When F5InTa [Immm] is calculated with PBE+D3(BJ), the density is 4.599 g/cm³, the mean distance to the nearest neighbour is 2.025 Å, the lattice constant a is 4.007 Å and the mean distance from the In site to its 2 nearest neighbours is 2.004 Å. In experiments on Ga2Pt (Fm-3m), the volume is 17.21 Å³/atom (diffraction). We ran GGA-PBE on fluorite-type Ga2Pt and found that its volume is 18.3 Å³/atom. When CrLaO3 [Pnma] (ferromagnetic (001) sheets with alternating magnetization) is calculated with PBEsol+U (remark: doubtful: it includes the strain energy of another functional's geometry), the energy relative to the ferromagnetic start is -29.64 meV per Cr atom. We ran rev-vdW-DF2 on C2Ge3Si4Zr [R3m] and found that its density of states within about 0.2 eV of the Fermi level is 0.414 states/eV per atom. When Al2Ga2InP5 [R3m] (biaxially strained by +3% in the (11-20) plane) is calculated with GGA-PBEsol, the volume is 22.2 Å³/atom. We ran GGA-PBE on BaF4Sr [P4/mmm] (biaxially strained by +2% in the (100) plane) and found that its energy relative to the unstrained cell is 4.545 meV/atom and its mean in-plane stress, positive in tension is 1.894 GPa. We ran MEAM (force field) on Co7Fe8Ni [P4/mmm] and found that its elastic constant C44 is 152.7 GPa, its Poisson's ratio (Hill average) is 0.338, its longitudinal speed of sound in a polycrystal is 6.176 km/s, its transverse speed of sound in a polycrystal is 3.057 km/s and its elastic Debye temperature is 450.6 K. We ran BLYP+D3(BJ) on KLaS4Si [P21/m] (uniaxial [100] strain of -1.5%) (remark: doubtful) and found that its hole mass (harmonic mean over directions) is 0.744 m_e. We ran rVV10 on Mo3Te8W [P-6m2] and found that its volume is 26.6 Å³/atom. We ran LDA on anatase O2Ti (uniaxial [001] strain of -1%) and found that its mean transverse strain is 0.283 %. When HfO2 (Fm-3m) is measured, the volume is 11.15 Å³/atom (diffraction). We ran MACE-MPA-0+D3(BJ) (machine-learned potential) on cubic HfO2 [Fm-3m] and found that its volume is 10.7 Å³/atom. We ran LDA on beta-CoGa and found that its theoretical band gap is 0.00 eV. We ran MACE-MPA-0 (machine-learned potential) on B2O6PbSn [R-3] and found that its bulk modulus is 109 GPa. We ran GGA-PBEsol on Co3Cu3MnNb [P-4m2] and found that its volume is 11.7 Å³/atom. When AuMnSn [F-43m] is calculated with PET-OMat-S (machine-learned potential), the lowest optical phonon at the zone centre (negative if imaginary) is 139.8 cm⁻¹. We ran HSE06@PBE on a two-dimensional crystal of BiSbTe3 (remark: doubtful) and found that its ionization energy is 5.42 eV. Experimentally, Al3C4Zr2 (P63/mmc) has a = 3.34 Å (film, in-plane X-ray diffraction). Experimentally, Al3C4Zr2 (P63mc) has a density of 4.73 g/cm³ (ceramic). When Al3C4Zr2 [P63/mmc] is calculated with GGA-PBE, the lattice constant a is 3.357 Å, the lattice constant c is 22.29 Å, the density is 4.754 g/cm³, the mean distance to the nearest neighbour is 2.117 Å, the shortest distance from Al to its first shell of neighbours is 1.938 Å and the longest distance from Al to its first shell of neighbours is 2.058 Å. We ran Stillinger-Weber (force field) on CdHgSTe [P3m1] (+2% biaxial strain in the (0001) plane, other dimensions held) and found that its lowest optical phonon at the zone centre (negative if imaginary) is 55.15 cm⁻¹. When AuCs6CuO2 [P-6m2] is calculated with MACE-MPA-0 (machine-learned potential), the elastic constant C44 is 4.98 GPa, the Poisson's ratio (Hill average) is 0.267, the longitudinal speed of sound in a polycrystal is 2.123 km/s, the transverse speed of sound in a polycrystal is 1.197 km/s and the elastic Debye temperature is 116.5 K. We ran r2SCAN0 on BaF4Pd [I4/mcm] and found that its theoretical band gap is 4.70 eV. We ran GGA-PBEsol on MgO3Sn [Pm-3m] and found that its volume is 13.0 Å³/atom. In the lab, O3W (monoclinic, P21/c) shows a = 7.297, b = 7.528, c = 7.68 Å (powder, P21/n setting, XRD Rietveld refinement, on the paper's own axes). In the lab, unstrained O3W (P21/c) shows a density of 7.16 g/cm³ (crystalline, approximate). When γ-O3W (biaxially strained by +1.2% in the (100) plane) is calculated with GGA-PBEsol, the lattice constant a is 7.559 Å, the lattice constant b is 7.588 Å, the lattice constant c is 7.789 Å, the density is 6.894 g/cm³, the mean distance to the nearest neighbour is 1.809 Å and the shortest distance from O to its first shell of neighbours is 1.782 Å. When O6Pb2RuTa [Fm-3m] (pressure: 4 GPa) is calculated with r²SCAN, the net moment is 0.10 μB/atom. We ran rVV10 on YGe2SbTe5 [P3m1] (P3m1 order with 10% unlike pairs) and found that its theoretical band gap is 0.00 eV. When SiSn3 [P-6m2] is calculated with GGA-PBEsol, the theoretical band gap is 0.00 eV. In experiments on Fe3Ga (Fm-3m), the ordered moment is 1.5 μB (for Fe, 298 K, site A). We ran r²SCAN on D03 Fe3Ga [Fm-3m] and found that its density of states within about 0.2 eV of the Fermi level is 0.950 states/eV per atom, its mean Fermi velocity is 2.893 10⁵ m/s, its spin polarisation near the Fermi level is -65.39 % and its largest spin moment on one atom is 2.666 μB. When AgCl (Fm-3m) is measured, the volume is 21.33 Å³/atom (diffraction). When rock-salt AgCl [Fm-3m] is calculated with AM05, the volume is 20.7 Å³/atom. When Co6NbW [P-6m2] (pressure: 20 GPa) is calculated with GGA-PBE, the density of states within about 0.2 eV of the Fermi level is 0.944 states/eV per atom. When O4ScTa [P21] (biaxially strained by +4.5% in the (100) plane) is calculated with GGA-PBE, the theoretical band gap is 3.00 eV. When Pb4S3Se [Pm-3m] is calculated with BLYP, the theoretical smallest direct gap is 0.352 eV. When Pd (Fm-3m) is measured, the volume is 14.75 Å³/atom (diffraction). When dhcp Pd [P63/mmc] is calculated with optB88-vdW, the volume is 15.3 Å³/atom. We ran MACE-MPA-0 (machine-learned potential) on BaGe2Zr [Pmn21] (uniaxial [010] strain of +2%) and found that its volume is 25.0 Å³/atom.